Relaxed structures from a DFT study of Mn on Zn's site in ZnS (F-43m)

They can include metastable forms and reference structures, such as a clean host or a free molecule. Learned potentials proposed many of the starting structures, and made any amorphous part.

A periodic cell (MnS27Zn26, charge +3, atomic moments summing to 2.2 μB), relaxed in r2SCAN with forces of up to 0.10 eV/Å left:
54
Lattice="-8.0852 0 8.0852 0 8.0852 8.0852 -8.0852 8.0852 0" pbc="T T T"
Zn -2.705 2.717 0.037
Zn -5.361 5.375 0.026
Zn -2.729 0.048 2.738
Zn -5.385 2.724 2.687
Zn -0.045 2.717 2.721
Zn -8.051 5.366 2.743
Zn -5.367 8.049 2.728
S -4.041 4.049 4.045
S -6.743 6.739 4.065
S -9.435 9.433 4.062
Zn -5.359 0.047 5.348
Zn -0.037 5.366 5.343
Zn -8.044 2.717 5.366
Zn -2.7 2.721 5.395
Zn -10.766 5.4 5.4
Zn -5.383 5.396 5.393
Zn -8.087 8.096 5.408
Zn -2.712 8.056 5.359
Zn -5.398 10.779 5.395
S -6.74 4.045 6.741
S -9.433 6.734 6.745
S -4.043 6.75 6.745
S -12.126 9.43 6.739
S -6.739 9.433 6.743
S -9.427 12.135 6.745
Zn -5.377 2.717 8.044
Zn -8.082 5.413 8.083
Zn -2.726 5.38 8.054
Zn -10.764 8.099 8.08
Zn -5.41 8.098 8.085
Zn -8.085 10.786 8.08
Mn -8.078 16.117 8.094
S -9.423 4.047 9.429
S -12.123 6.744 9.426
S -6.737 6.736 9.434
S -14.86 9.396 9.416
S -9.431 9.434 9.43
S -4.045 9.431 9.43
S -12.129 12.116 9.439
S -6.746 12.134 9.428
S -9.426 14.834 9.458
Zn -10.787 5.392 10.773
Zn -5.403 5.4 10.767
Zn -8.085 8.1 10.758
Zn -10.774 10.775 10.771
S -9.426 6.738 12.11
S -12.129 9.433 12.131
S -6.734 9.437 12.11
S -14.814 12.114 12.122
S -9.443 12.112 12.136
S -12.127 14.801 12.129
S -12.122 12.116 14.82
S -14.827 14.833 14.804
S -9.386 9.394 14.852

A periodic cell (MnS27Zn26, charge +3, atomic moments summing to 3.7 μB), relaxed in r2SCAN with forces of up to 0.10 eV/Å left:
54
Lattice="-8.0852 0 8.0852 0 8.0852 8.0852 -8.0852 8.0852 0" pbc="T T T"
Zn -2.726 2.705 0.022
Mn -8.08 8.081 0.005
Zn -2.741 0.067 2.74
Zn -5.396 2.723 2.692
Zn -0.034 2.708 2.729
Zn -8.052 5.392 2.732
Zn -2.686 5.374 2.688
Zn -5.34 8.049 2.746
S -4.039 4.037 4.044
S -6.732 6.731 4.067
S -9.431 9.426 4.066
Zn -5.345 0.068 5.344
Zn -2.744 8.056 5.343
Zn -8.062 2.707 5.357
Zn -2.689 2.722 5.396
Zn -10.771 5.406 5.4
Zn -5.397 5.373 5.397
Zn -8.082 8.095 5.41
Zn -5.399 10.786 5.399
S -9.427 6.725 6.743
S -4.064 6.732 6.734
S -12.103 9.425 6.74
S -6.742 9.429 6.745
S -9.423 12.14 6.747
S -6.751 4.013 6.75
Zn -5.359 2.707 8.05
Zn -2.728 5.394 8.049
Zn -13.44 5.394 8.118
Zn -8.086 5.399 8.087
Zn -10.76 8.093 8.088
Zn -5.407 8.096 8.084
Zn -8.084 10.795 8.088
S -9.421 4.011 9.42
S -12.103 6.73 9.44
S -6.74 6.726 9.428
S -9.427 9.428 9.429
S -4.063 9.429 9.432
S -12.127 12.123 9.438
S -6.743 12.141 9.427
S -9.433 14.857 9.441
S -14.804 9.374 9.452
Zn -5.401 5.405 10.77
Zn -8.086 8.094 10.761
Zn -10.771 10.788 10.77
S -9.437 6.734 12.108
S -12.127 9.446 12.126
S -6.74 9.427 12.108
S -14.815 12.122 12.131
S -9.442 12.123 12.125
S -12.128 14.807 12.128
Zn -8.121 5.393 13.44
S -9.446 9.377 14.806
S -12.131 12.123 14.814
S -14.815 14.857 14.821

A periodic cell (MnS27Zn26, charge +1, atomic moments summing to 3.7 μB), relaxed in r2SCAN:
54
Lattice="-8.0852 0 8.0852 0 8.0852 8.0852 -8.0852 8.0852 0" pbc="T T T"
Zn -5.37 5.372 0.025
Zn -2.704 0.035 2.706
Zn -5.385 2.694 2.699
Zn -8.056 5.37 2.721
Zn -2.701 5.396 2.696
S -4.041 4.033 4.043
S -6.731 6.735 4.044
S -9.422 9.429 4.041
Zn -5.382 0.036 5.379
Zn -8.076 2.728 5.381
Zn -2.701 2.694 5.386
Zn -10.774 5.402 5.397
Zn -5.385 5.396 5.387
Zn -0.031 5.372 5.364
Zn -8.08 8.088 5.394
Zn -5.392 10.78 5.393
S -6.738 4.048 6.739
S -9.431 6.74 6.738
S -4.039 6.735 6.734
S -12.132 9.427 6.748
S -6.735 9.429 6.739
S -9.435 12.111 6.735
Zn -10.788 2.726 8.094
Zn -5.381 2.729 8.075
Zn -8.085 5.406 8.085
Zn -2.714 5.374 8.058
Zn -10.778 8.086 8.09
Zn -5.392 8.087 8.081
Zn -8.085 10.776 8.086
Mn -8.082 16.142 8.088
S -9.431 4.048 9.432
S -12.131 6.736 9.437
S -6.737 6.74 9.433
S -9.433 9.428 9.434
S -4.037 9.427 9.424
S -12.125 12.13 9.441
S -6.733 12.111 9.437
S -9.443 14.776 9.45
S -14.808 9.453 9.45
Zn -8.095 2.731 10.791
Zn -5.396 5.404 10.773
Zn -13.463 8.091 10.795
Zn -8.09 8.088 10.777
Zn -10.777 10.781 10.777
S -9.439 6.736 12.127
S -12.125 9.441 12.129
S -6.747 9.429 12.131
S -14.813 12.13 12.13
S -9.44 12.129 12.129
S -12.126 14.823 12.13
Zn -10.791 8.09 13.464
S -9.444 9.449 14.81
S -12.128 12.128 14.815
S -14.811 14.776 14.807

A periodic cell (MnS27Zn26, charge -1, atomic moments summing to 3.7 μB), relaxed in r2SCAN:
54
Lattice="-8.0852 0 8.0852 0 8.0852 8.0852 -8.0852 8.0852 0" pbc="T T T"
Zn -5.387 2.692 2.695
Zn -8.082 10.779 2.699
S -4.04 4.042 4.043
S -6.74 6.725 4.038
S -9.44 9.426 4.041
Zn -5.388 5.401 5.392
Zn -8.085 8.09 5.379
Zn -10.783 10.776 5.391
S -6.734 4.044 6.734
S -9.43 6.736 6.736
S -4.033 6.729 6.744
S -12.131 9.421 6.731
S -6.737 9.428 6.739
S -9.433 12.122 6.731
Mn -8.083 0.063 8.083
Zn -8.086 5.389 8.085
Zn -10.787 8.089 8.085
Zn -5.382 8.088 8.087
Zn -13.476 10.777 8.092
Zn -8.085 10.797 8.085
Zn -10.758 13.479 8.114
S -9.434 4.042 9.44
S -12.138 6.732 9.428
S -6.738 6.734 9.435
S -9.43 9.429 9.434
S -4.038 9.422 9.442
S -12.134 12.124 9.436
S -6.737 12.121 9.442
S -9.425 14.812 9.418
S -14.785 9.476 9.477
Zn -10.783 5.403 10.776
Zn -13.48 8.101 10.78
Zn -8.085 8.088 10.79
Zn -10.782 10.794 10.782
Zn -13.473 13.476 10.787
Zn -8.113 13.488 10.755
Zn -10.755 16.129 10.758
S -9.429 6.725 12.134
S -12.125 9.432 12.129
S -6.73 9.426 12.129
S -14.825 12.129 12.129
S -9.428 12.126 12.129
S -12.128 14.827 12.13
Zn -10.775 8.1 13.478
Zn -13.474 10.792 13.472
Zn -8.087 10.78 13.473
Zn -16.144 13.488 13.5
Zn -10.781 13.476 13.467
Zn -13.502 16.13 13.497
S -9.469 9.479 14.781
S -12.118 12.122 14.817
S -14.825 14.807 14.84
Zn -13.495 13.474 16.143
Zn -10.78 10.778 16.165

A periodic cell (MnS27Zn26, atomic moments summing to 4.5 μB), relaxed in r2SCAN with forces of up to 0.13 eV/Å left:
54
Lattice="-8.0852 0 8.0852 0 8.0852 8.0852 -8.0852 8.0852 0" pbc="T T T"
Mn -8.083 8.081 0.001
Zn -2.706 0.008 2.706
Zn -5.389 2.701 2.696
Zn -8.084 5.382 2.708
S -4.041 4.042 4.043
S -6.737 6.734 4.043
S -9.432 9.431 4.044
Zn -5.38 0.009 5.379
Zn -8.082 2.71 5.382
Zn -2.695 2.701 5.389
Zn -10.779 5.395 5.392
Zn -5.39 5.396 5.389
Zn -8.084 8.091 5.389
Zn -5.392 10.783 5.391
S -6.736 4.043 6.737
S -9.43 6.737 6.738
S -4.041 6.734 6.738
S -12.125 9.432 6.739
S -6.738 9.43 6.741
S -9.433 12.126 6.737
Zn -10.789 2.711 8.088
Zn -5.382 2.711 8.082
Zn -13.462 5.383 8.086
Zn -8.085 5.395 8.085
Zn -2.707 5.383 8.084
Zn -10.78 8.089 8.085
Zn -5.39 8.089 8.085
Zn -8.086 10.787 8.085
S -9.433 4.043 9.436
S -12.128 6.735 9.434
S -6.738 6.737 9.433
S -9.43 9.43 9.432
S -4.043 9.431 9.434
S -12.128 12.123 9.438
S -6.736 12.126 9.435
S -14.783 9.47 9.473
S -9.473 14.781 9.475
Zn -8.087 2.711 10.79
Zn -10.781 5.396 10.78
Zn -5.391 5.396 10.778
Zn -13.464 8.089 10.793
Zn -8.086 8.09 10.781
Zn -10.778 10.784 10.779
S -9.432 6.734 12.129
S -12.125 9.438 12.129
S -6.736 9.431 12.127
S -14.816 12.124 12.128
S -9.437 12.123 12.131
S -12.127 14.816 12.129
Zn -8.087 5.383 13.462
Zn -10.791 8.088 13.464
S -9.469 9.468 14.787
S -12.126 12.122 14.818
S -14.78 14.78 14.782

A periodic cell (MnS27Zn26, charge +2, atomic moments summing to 2.9 μB), relaxed in r2SCAN with forces of up to 0.10 eV/Å left:
54
Lattice="-8.0852 0 8.0852 0 8.0852 8.0852 -8.0852 8.0852 0" pbc="T T T"
Zn -2.727 2.707 0.025
Zn -5.354 5.392 0.037
Mn -8.079 8.076 0.005
Zn -2.742 0.068 2.739
Zn -5.396 2.722 2.69
Zn -0.037 2.71 2.729
Zn -8.049 5.392 2.732
Zn -2.69 5.372 2.692
Zn -5.34 8.043 2.746
S -4.04 4.033 4.045
S -6.731 6.734 4.069
S -9.431 9.427 4.063
Zn -5.345 0.068 5.344
Zn -2.744 8.052 5.34
Zn -8.062 2.707 5.356
Zn -2.688 2.721 5.396
Zn -10.767 5.404 5.403
Zn -5.394 5.372 5.395
Zn -8.082 8.09 5.415
Zn -5.4 10.779 5.401
S -6.75 4.013 6.746
S -9.425 6.729 6.745
S -4.063 6.736 6.733
S -12.106 9.428 6.74
S -6.74 9.435 6.745
S -9.424 12.145 6.746
Zn -5.359 2.709 8.047
Zn -2.73 5.393 8.047
Zn -8.085 5.394 8.085
Zn -10.757 8.09 8.088
Zn -5.411 8.09 8.084
Zn -8.084 10.787 8.085
S -9.422 4.013 9.422
S -12.102 6.734 9.439
S -6.744 6.731 9.428
S -9.426 9.435 9.428
S -4.06 9.431 9.431
S -12.127 12.125 9.439
S -6.743 12.144 9.427
S -9.439 14.857 9.445
S -14.805 9.374 9.451
Zn -5.403 5.406 10.765
Zn -8.087 8.091 10.758
Zn -10.769 10.778 10.771
S -9.436 6.736 12.108
S -12.13 9.45 12.126
S -6.739 9.43 12.11
S -14.814 12.127 12.128
S -9.441 12.128 12.125
S -12.127 14.808 12.128
Zn -8.121 5.392 13.439
S -9.445 9.375 14.81
S -12.13 12.127 14.816
S -14.809 14.856 14.817

A periodic cell (MnS64Zn63, charge +1, atomic moments summing to 3.7 μB), relaxed in r2SCAN:
128
Lattice="-10.7802 0 10.7802 0 10.7802 10.7802 -10.7802 10.7802 0" pbc="T T T"
Zn -8.071 8.072 0.015
Zn -2.696 0.024 2.697
Zn -5.396 2.699 2.696
Zn -8.082 5.383 2.697
Zn -10.761 8.069 2.718
Zn -5.387 8.085 2.7
S -4.04 4.036 4.04
S -6.739 6.731 4.042
S -9.428 9.434 4.046
S -12.121 12.133 4.038
Zn -8.085 2.7 5.384
Zn -2.697 2.7 5.396
Zn -10.782 5.392 5.391
Zn -5.391 5.389 5.39
Zn -13.469 8.089 5.395
Zn -8.08 8.085 5.395
Zn -2.702 8.085 5.385
Zn -10.78 10.783 5.395
Zn -8.083 13.476 5.393
S -6.741 4.036 6.74
S -9.435 6.736 6.735
S -4.042 6.732 6.738
S -12.125 9.433 6.739
S -6.736 9.435 6.737
S -14.824 12.118 6.737
S -9.431 12.126 6.736
S -12.122 14.82 6.736
Zn -8.085 0.024 8.081
Zn -10.783 2.724 8.077
Zn -5.385 2.699 8.084
Zn -13.478 5.4 8.083
Zn -8.082 5.402 8.081
Zn -2.699 5.383 8.082
Zn -16.166 8.089 8.091
Zn -10.778 8.088 8.087
Zn -5.394 8.085 8.08
Zn -0.022 8.071 8.061
Zn -13.471 10.781 8.089
Zn -8.086 10.782 8.085
Zn -10.78 13.473 8.086
Zn -5.393 13.476 8.083
Zn -8.088 16.168 8.087
S -9.433 4.048 9.432
S -12.13 6.738 9.431
S -6.735 6.737 9.436
S -14.823 9.433 9.436
S -9.432 9.433 9.432
S -4.043 9.433 9.429
S -17.525 12.133 9.439
S -12.126 12.126 9.434
S -6.735 12.126 9.431
S -14.825 14.82 9.439
S -9.433 14.819 9.433
S -12.129 17.511 9.431
Zn -13.481 2.722 10.778
Zn -8.08 2.725 10.781
Zn -16.17 5.393 10.778
Zn -10.781 5.406 10.78
Zn -5.391 5.393 10.782
Zn -13.474 8.089 10.782
Zn -8.088 8.089 10.778
Zn -2.712 8.073 10.763
Zn -16.168 10.783 10.781
Zn -10.781 10.781 10.78
Zn -5.394 10.783 10.779
Zn -13.475 13.473 10.781
Zn -8.086 13.473 10.779
Zn -10.781 16.164 10.78
Mn -10.779 21.548 10.782
S -12.129 4.049 12.128
S -14.826 6.737 12.124
S -9.431 6.738 12.13
S -17.518 9.432 12.13
S -12.128 9.433 12.128
S -6.739 9.433 12.125
S -20.195 12.148 12.148
S -14.826 12.126 12.129
S -9.434 12.126 12.126
S -4.036 12.132 12.122
S -17.515 14.826 12.136
S -12.128 14.819 12.128
S -6.736 14.82 12.122
S -14.822 17.515 12.131
S -9.432 17.51 12.129
S -12.136 20.174 12.142
Zn -10.78 2.726 13.482
Zn -13.481 5.402 13.479
Zn -8.084 5.401 13.477
Zn -10.783 8.089 13.473
Zn -5.395 8.09 13.469
Zn -18.853 10.786 13.487
Zn -13.475 10.782 13.474
Zn -8.09 10.782 13.471
Zn -16.168 13.476 13.477
Zn -10.781 13.473 13.474
Zn -13.473 16.168 13.473
S -12.126 6.737 14.825
S -14.825 9.435 14.823
S -9.436 9.433 14.822
S -17.514 12.13 14.827
S -12.13 12.127 14.825
S -6.737 12.118 14.823
S -20.205 14.826 14.826
S -14.823 14.824 14.822
S -9.438 14.82 14.824
S -17.513 17.523 14.827
S -12.13 17.514 14.824
S -14.814 20.209 14.815
Zn -10.78 5.393 16.168
Zn -8.092 8.089 16.165
Zn -16.17 10.784 16.171
Zn -10.782 10.784 16.165
Zn -5.391 10.778 16.17
Zn -13.478 13.477 16.168
Zn -16.171 16.171 16.17
S -12.134 9.435 17.514
S -14.826 12.13 17.515
S -9.44 12.133 17.523
S -17.518 14.824 17.519
S -12.136 14.827 17.515
S -20.21 17.514 17.517
S -14.827 17.523 17.515
S -17.526 20.209 17.526
Zn -13.487 10.787 18.853
S -12.144 12.145 20.195
S -14.825 14.826 20.206
S -17.518 17.516 20.211
S -20.206 20.175 20.198

A periodic cell (MnS64Zn63, atomic moments summing to 4.5 μB), relaxed in r2SCAN:
128
Lattice="-10.7802 0 10.7802 0 10.7802 10.7802 -10.7802 10.7802 0" pbc="T T T"
Mn -0.001 0.001 0.001
Zn -5.389 5.391 0.003
Zn -5.39 2.695 2.694
Zn -8.087 5.392 2.693
Zn -10.782 8.078 2.706
Zn -5.39 8.087 2.694
S -4.042 4.04 4.042
S -6.738 6.735 4.042
S -9.432 9.433 4.042
S -12.128 12.127 4.038
Zn -5.39 0.005 5.39
Zn -8.086 2.695 5.391
Zn -2.694 2.696 5.39
Zn -10.777 5.391 5.39
Zn -5.39 5.391 5.39
Zn -0.003 5.391 5.389
Zn -8.086 8.087 5.39
Zn -10.782 10.783 5.389
Zn -5.39 10.778 5.39
S -6.738 4.04 6.739
S -9.431 6.736 6.738
S -4.042 6.736 6.738
S -12.129 9.43 6.736
S -6.737 9.43 6.738
S -14.822 12.127 6.738
S -9.431 12.127 6.736
S -12.128 14.821 6.738
Zn -10.785 2.708 8.075
Zn -5.391 2.695 8.086
Zn -8.087 5.39 8.086
Zn -2.694 5.392 8.086
Zn -10.781 8.086 8.085
Zn -5.39 8.087 8.086
Zn -13.476 10.78 8.085
Zn -8.085 10.782 8.085
Zn -10.779 13.476 8.084
S -9.433 4.037 9.434
S -12.129 6.734 9.432
S -6.738 6.736 9.432
S -14.825 9.43 9.432
S -9.432 9.43 9.433
S -4.041 9.432 9.433
S -17.523 12.127 9.432
S -12.128 12.126 9.433
S -6.735 12.127 9.432
S -14.822 14.821 9.432
S -9.431 14.822 9.431
S -12.126 17.519 9.434
Zn -13.485 2.707 10.776
Zn -8.076 2.708 10.785
Zn -10.78 5.391 10.78
Zn -5.391 5.391 10.777
Zn -18.855 8.078 10.778
Zn -13.476 8.086 10.779
Zn -8.085 8.086 10.781
Zn -2.706 8.078 10.782
Zn -16.172 10.783 10.779
Zn -10.78 10.782 10.78
Zn -5.39 10.783 10.781
Zn -13.476 13.476 10.781
Zn -8.085 13.477 10.779
Zn -10.78 16.171 10.78
S -12.127 4.038 12.127
S -14.822 6.736 12.129
S -9.431 6.734 12.129
S -17.519 9.432 12.128
S -12.128 9.43 12.128
S -6.735 9.43 12.129
S -14.825 12.126 12.129
S -9.432 12.126 12.128
S -4.038 12.126 12.128
S -17.509 14.829 12.129
S -12.129 14.822 12.129
S -6.737 14.821 12.129
S -14.83 17.508 12.127
S -9.434 17.519 12.127
S -20.183 12.156 12.157
S -12.157 20.181 12.157
Zn -10.776 2.708 13.484
Zn -13.474 5.391 13.474
Zn -10.78 8.086 13.475
Zn -18.855 10.786 13.485
Zn -13.476 10.782 13.476
Zn -8.085 10.78 13.475
Zn -2.704 10.778 13.484
Zn -16.172 13.477 13.477
Zn -10.781 13.476 13.476
Zn -18.864 16.171 13.477
Zn -13.477 16.173 13.477
Zn -16.169 18.865 13.476
S -12.129 6.736 14.823
S -14.822 9.43 14.823
S -9.431 9.43 14.825
S -17.51 12.125 14.831
S -12.129 12.127 14.825
S -6.738 12.127 14.823
S -20.212 14.828 14.831
S -14.823 14.82 14.823
S -9.432 14.821 14.823
S -17.517 17.516 14.823
S -12.126 17.508 14.83
S -14.83 20.211 14.831
Zn -13.475 8.087 16.171
Zn -10.779 10.783 16.171
Zn -18.864 13.477 16.169
Zn -13.477 13.477 16.172
Zn -16.171 16.172 16.17
Zn -18.865 18.865 16.172
Zn -13.476 18.865 16.168
S -12.127 9.433 17.52
S -14.83 12.125 17.511
S -9.433 12.126 17.523
S -17.518 14.82 17.518
S -12.129 14.829 17.51
S -20.213 17.508 17.511
S -14.822 17.517 17.518
S -17.509 20.211 17.51
Zn -10.778 8.078 18.854
Zn -13.485 10.786 18.856
Zn -8.076 10.777 18.856
Zn -16.169 13.477 18.864
Zn -18.864 16.173 18.864
Zn -13.477 16.17 18.864
Zn -16.172 18.865 18.865
S -12.156 12.156 20.184
S -14.83 14.828 20.213
S -17.51 17.508 20.215
S -20.185 20.183 20.185

A periodic cell (MnS64Zn63, charge +2, atomic moments summing to 3 μB), relaxed in r2SCAN:
128
Lattice="-10.7802 0 10.7802 0 10.7802 10.7802 -10.7802 10.7802 0" pbc="T T T"
Mn -0.001 -0.001 0
Zn -5.391 5.392 0.008
Zn -2.738 0.029 2.735
Zn -5.399 2.707 2.699
Zn -0.016 2.698 2.714
Zn -8.084 5.396 2.696
Zn -2.695 5.387 2.696
Zn -10.764 8.088 2.716
Zn -5.381 8.077 2.7
Zn -8.043 10.764 2.737
S -4.041 4.041 4.043
S -6.737 6.734 4.043
S -9.428 9.434 4.056
S -12.129 12.124 4.054
Zn -5.39 0.017 5.39
Zn -8.082 2.707 5.381
Zn -2.699 2.707 5.399
Zn -10.773 5.392 5.39
Zn -5.39 5.391 5.39
Zn -0.008 5.391 5.39
Zn -13.473 8.086 5.398
Zn -8.081 8.077 5.399
Zn -2.699 8.078 5.382
Zn -10.779 10.782 5.409
Zn -5.391 10.768 5.389
Zn -8.087 13.477 5.398
S -6.737 4.041 6.739
S -9.433 6.73 6.742
S -4.042 6.734 6.739
S -12.128 9.428 6.742
S -6.739 9.427 6.74
S -14.821 12.128 6.74
S -9.432 12.129 6.743
S -12.127 14.826 6.741
Zn -8.046 0.028 8.042
Zn -2.737 10.769 8.043
Zn -5.382 2.706 8.081
Zn -13.473 5.392 8.087
Zn -8.085 5.387 8.085
Zn -2.696 5.396 8.084
Zn -16.163 8.086 8.088
Zn -10.779 8.084 8.089
Zn -5.398 8.078 8.081
Zn -13.472 10.784 8.088
Zn -8.087 10.778 8.087
Zn -10.782 13.479 8.089
Zn -5.399 13.478 8.086
Zn -8.089 16.173 8.089
S -9.437 4.025 9.437
S -12.126 6.729 9.434
S -6.74 6.73 9.434
S -14.818 9.428 9.433
S -9.433 9.428 9.434
S -4.054 9.436 9.429
S -17.507 12.124 9.432
S -12.126 12.127 9.434
S -6.743 12.129 9.432
S -14.82 14.826 9.434
S -9.435 14.827 9.435
S -12.124 17.531 9.436
Zn -8.067 2.698 10.764
Zn -10.781 5.39 10.78
Zn -5.39 5.391 10.772
Zn -18.844 8.088 10.797
Zn -13.471 8.083 10.782
Zn -8.089 8.084 10.778
Zn -2.716 8.09 10.761
Zn -16.152 10.782 10.781
Zn -10.78 10.781 10.781
Zn -5.41 10.783 10.78
Zn -13.471 13.479 10.779
Zn -8.088 13.479 10.782
Zn -2.717 13.481 10.79
Zn -10.78 16.174 10.781
S -12.124 4.025 12.124
S -14.819 6.729 12.128
S -9.434 6.729 12.126
S -17.505 9.434 12.132
S -12.127 9.428 12.127
S -6.742 9.428 12.128
S -20.191 12.104 12.15
S -14.818 12.129 12.128
S -9.433 12.127 12.127
S -4.053 12.126 12.128
S -17.518 14.817 12.129
S -12.126 14.827 12.126
S -6.74 14.826 12.128
S -14.822 17.522 12.126
S -9.435 17.531 12.125
S -12.147 20.23 12.149
Zn -8.089 5.392 13.472
Zn -10.782 8.084 13.471
Zn -5.399 8.086 13.472
Zn -13.473 10.778 13.473
Zn -8.088 10.784 13.472
Zn -16.162 13.477 13.473
Zn -10.778 13.479 13.472
Zn -13.471 16.173 13.471
S -12.127 6.73 14.82
S -14.821 9.427 14.822
S -9.433 9.428 14.819
S -17.506 12.136 14.835
S -12.129 12.129 14.818
S -6.739 12.128 14.821
S -20.212 14.817 14.823
S -14.821 14.829 14.819
S -9.433 14.826 14.82
S -17.52 17.511 14.821
S -12.127 17.521 14.822
S -14.833 20.204 14.832
Zn -8.088 8.086 16.162
Zn -10.781 10.783 16.151
Zn -13.475 13.478 16.162
Zn -16.171 16.172 16.17
S -12.132 9.436 17.506
S -14.837 12.136 17.504
S -9.433 12.126 17.507
S -17.521 14.828 17.52
S -12.13 14.82 17.514
S -20.214 17.522 17.519
S -14.823 17.512 17.518
S -17.508 20.204 17.508
Zn -10.798 8.089 18.844
Zn -10.771 13.481 18.843
S -12.15 12.109 20.191
S -14.826 14.82 20.211
S -17.519 17.521 20.214
S -20.191 20.23 20.193

A periodic cell (MnS27Zn26, charge +2, net moment 3 μB), relaxed in HSE06:
54
Lattice="-8.0852 0 8.0852 0 8.0852 8.0852 -8.0852 8.0852 0" pbc="T T T"
Zn -2.718 2.702 0.02
Zn -2.743 0.066 2.742
Zn -5.397 2.72 2.688
Zn -0.028 2.704 2.717
Zn -8.062 5.394 2.724
Zn -2.691 5.377 2.691
Zn -5.34 8.046 2.745
S -4.041 4.036 4.044
S -6.736 6.731 4.059
S -9.424 9.429 4.064
Zn -5.344 0.065 5.341
Zn -2.738 8.052 5.348
Zn -8.067 2.702 5.367
Zn -2.689 2.719 5.397
Zn -10.77 5.399 5.4
Zn -5.394 5.377 5.394
Zn -8.08 8.087 5.414
Zn -5.399 10.783 5.401
S -6.746 4.018 6.746
S -9.429 6.726 6.741
S -4.059 6.733 6.74
S -12.108 9.427 6.746
S -6.742 9.442 6.742
S -9.422 12.145 6.745
Zn -5.368 2.704 8.055
Zn -13.447 5.394 8.11
Zn -8.086 5.395 8.085
Zn -2.718 5.398 8.055
Zn -10.756 8.087 8.091
Zn -5.414 8.091 8.081
Zn -8.082 10.792 8.089
Mn -8.085 16.16 8.085
S -9.424 4.018 9.424
S -12.111 6.732 9.434
S -6.739 6.726 9.429
S -9.428 9.44 9.43
S -4.06 9.429 9.427
S -12.127 12.126 9.432
S -6.742 12.148 9.429
S -14.799 9.369 9.456
S -9.455 14.86 9.464
Zn -5.402 5.4 10.77
Zn -8.087 8.089 10.756
Zn -10.77 10.784 10.77
S -9.432 6.735 12.112
S -12.125 9.448 12.128
S -6.744 9.43 12.11
S -14.823 12.123 12.131
S -9.436 12.123 12.127
S -12.127 14.807 12.127
Zn -8.111 5.4 13.451
S -9.455 9.38 14.802
S -12.127 12.124 14.82
S -14.789 14.859 14.803

A periodic cell (MnS27Zn26, charge +1, net moment 4 μB), relaxed in HSE06:
54
Lattice="-8.0852 0 8.0852 0 8.0852 8.0852 -8.0852 8.0852 0" pbc="T T T"
Zn -5.37 5.372 0.025
Zn -2.704 0.035 2.706
Zn -5.385 2.694 2.699
Zn -8.056 5.37 2.721
Zn -2.701 5.396 2.696
S -4.041 4.033 4.043
S -6.731 6.735 4.044
S -9.422 9.429 4.041
Zn -5.382 0.036 5.379
Zn -8.076 2.728 5.381
Zn -2.701 2.694 5.386
Zn -10.774 5.402 5.397
Zn -5.385 5.396 5.387
Zn -0.031 5.372 5.364
Zn -8.08 8.088 5.394
Zn -5.392 10.78 5.393
S -6.738 4.048 6.739
S -9.431 6.74 6.738
S -4.039 6.735 6.734
S -12.132 9.427 6.748
S -6.735 9.429 6.739
S -9.435 12.111 6.735
Zn -10.788 2.726 8.094
Zn -5.381 2.729 8.075
Zn -8.085 5.406 8.085
Zn -2.714 5.374 8.058
Zn -10.778 8.086 8.09
Zn -5.392 8.087 8.081
Zn -8.085 10.776 8.086
Mn -8.082 16.142 8.088
S -9.431 4.048 9.432
S -12.131 6.736 9.437
S -6.737 6.74 9.433
S -9.433 9.428 9.434
S -4.037 9.427 9.424
S -12.125 12.13 9.441
S -6.733 12.111 9.437
S -9.443 14.776 9.45
S -14.808 9.453 9.45
Zn -8.095 2.731 10.791
Zn -5.396 5.404 10.773
Zn -13.463 8.091 10.795
Zn -8.09 8.088 10.777
Zn -10.777 10.781 10.777
S -9.439 6.736 12.127
S -12.125 9.441 12.129
S -6.747 9.429 12.131
S -14.813 12.13 12.13
S -9.44 12.129 12.129
S -12.126 14.823 12.13
Zn -10.791 8.09 13.464
S -9.444 9.449 14.81
S -12.128 12.128 14.815
S -14.811 14.776 14.807

A periodic cell (MnS27Zn26, net moment 5 μB), relaxed in HSE06:
54
Lattice="-8.0852 0 8.0852 0 8.0852 8.0852 -8.0852 8.0852 0" pbc="T T T"
Mn -8.083 8.081 0.001
Zn -2.706 0.008 2.706
Zn -5.389 2.701 2.696
Zn -8.084 5.382 2.708
S -4.041 4.042 4.043
S -6.737 6.734 4.043
S -9.432 9.431 4.044
Zn -5.38 0.009 5.379
Zn -8.082 2.71 5.382
Zn -2.695 2.701 5.389
Zn -10.779 5.395 5.392
Zn -5.39 5.396 5.389
Zn -8.084 8.091 5.389
Zn -5.392 10.783 5.391
S -6.736 4.043 6.737
S -9.43 6.737 6.738
S -4.041 6.734 6.738
S -12.125 9.432 6.739
S -6.738 9.43 6.741
S -9.433 12.126 6.737
Zn -10.789 2.711 8.088
Zn -5.382 2.711 8.082
Zn -13.462 5.383 8.086
Zn -8.085 5.395 8.085
Zn -2.707 5.383 8.084
Zn -10.78 8.089 8.085
Zn -5.39 8.089 8.085
Zn -8.086 10.787 8.085
S -9.433 4.043 9.436
S -12.128 6.735 9.434
S -6.738 6.737 9.433
S -9.43 9.43 9.432
S -4.043 9.431 9.434
S -12.128 12.123 9.438
S -6.736 12.126 9.435
S -14.783 9.47 9.473
S -9.473 14.781 9.475
Zn -8.087 2.711 10.79
Zn -10.781 5.396 10.78
Zn -5.391 5.396 10.778
Zn -13.464 8.089 10.793
Zn -8.086 8.09 10.781
Zn -10.778 10.784 10.779
S -9.432 6.734 12.129
S -12.125 9.438 12.129
S -6.736 9.431 12.127
S -14.816 12.124 12.128
S -9.437 12.123 12.131
S -12.127 14.816 12.129
Zn -8.087 5.383 13.462
Zn -10.791 8.088 13.464
S -9.469 9.468 14.787
S -12.126 12.122 14.818
S -14.78 14.78 14.782
